LDA gives Ca$_4$PSbO (space group I4mm) (biaxially strained by +1.6% in the (001) plane) a mean electron effective mass of 0.26 electron masses.
LDA+U gives V$_4$BiLiO$_{12}$ (space group P$\bar{1}$) (2.5 GPa) a computed smallest direct gap of 1.505 eV.
As measured, CaSiO3 (wollastonite (β), P-1) has a density of 2.9 g/cm³. GGA-PBE predicts that CaSiO$_3$ (space group R$\bar{3}$c) has a density of 4.103 g/cm³, a mean distance to the nearest neighbour of 1.929 Å, a lattice constant a of 5.111 Å, a lattice constant c of 12.47 Å and a mean distance from the Ca site to its 6 nearest neighbours of 2.476 Å.
HSE06@PBE predicts that BiSbTe$_3$ (space group P3m1) has a computed band gap of 0.52 eV.
As measured, TaN (P6/mmm) has a volume of 11.31 Å³/atom (diffraction). PET-MAD-S 1.6 (machine-learned potential) predicts that delta-TaN has a volume of 10.6 Å³ per atom.
GGA-PBE gives Mg$_4$CaBaP$_4$ (space group P2/m) (in the BaCaMg$_4$As$_4$ lattice) a computed smallest direct gap of 1.338 eV.
vdW-DF predicts that AlSc$_3$GaN$_5$ (space group Cm) has a volume of 11.0 Å³ per atom.
PET-OMat-S (machine-learned potential) gives Pt2Cu3 (space group R-3m) a shear modulus (Hill average) of 68.12 GPa, a Young's modulus (Hill average) of 181.5 GPa, an elastic constant C11 of 317.4 GPa, an elastic constant C12 of 124.6 GPa, an elastic constant C13 of 123.4 GPa and an elastic constant C33 of 257.1 GPa.
SevenNet-l3i5 (machine-learned potential) gives MoReTe$_4$ (space group Pm) (remark: doubtful: it includes the strain energy of another functional's geometry) a formation energy of -0.17 eV per atom.
SCAN predicts that Zr$_6$CN$_5$ (space group P2/m) (+3.6% [100] uniaxial strain) has a density of states within about 0.4 eV of the Fermi level of 0.293 states/eV per atom.
GGA-PBE gives AlCr$_4$CuTe$_8$ (space group F$\bar{4}$3m) a lowest optical phonon at the zone centre (negative if imaginary) of 69.02 cm⁻¹.
MACE-MPA-0+D3(BJ) (machine-learned potential) gives MgSn7O8 (space group I4mm) a shear modulus (Hill average) of 22.71 GPa, a Young's modulus (Hill average) of 60.42 GPa, an elastic constant C11 of 97.56 GPa, an elastic constant C12 of 81.63 GPa, an elastic constant C13 of 36.45 GPa and an elastic constant C33 of 65.66 GPa.